Within r2SCAN+rVV10, monoclinic Tl4GeTe3 in Cc is found to have a calculated band gap Eg of 0.58 eV.
Ta3Be5Sn in R3m was studied in r2SCAN, where its calculated band gap Eg equals 0.00 eV.
monoclinic lithium barium vanadium oxide (LiBaVO4) in Cc was studied in HSE06, where its calculated band gap Eg equals 5.60 eV.
Within DD-r2SCANH with spin-orbit coupling, orthorhombic calcium tantalum oxynitride in P212121 is found to have a calculated band gap Eg of 3.07 eV. In experiments on CaTaO2N (perovskite, Pnma), the optical gap is 2.4 eV (powder, from absorption onset wavelength, diffuse reflectance).
Within r2SCAN+rVV10, Cs3Sb in Pm-3m is found to have a calculated band gap Eg of 0.00 eV. In experiments on Cs3Sb (alloy, Fd-3m), the band gap is 1.6 eV (300 K).
Within r2SCAN, Y2Pd3Si2 in Pbam is found to have a calculated band gap Eg of 0.00 eV.
Within HSE06, RbCdAuS2 in Pcca is found to have a calculated band gap Eg of 2.96 eV. In the lab, RbCdAuS2 (orthorhombic) shows a band gap of 2.81 eV.
Within r2SCAN, KIrGe4 in I4/mcm is found to have a calculated band gap Eg of 0.00 eV.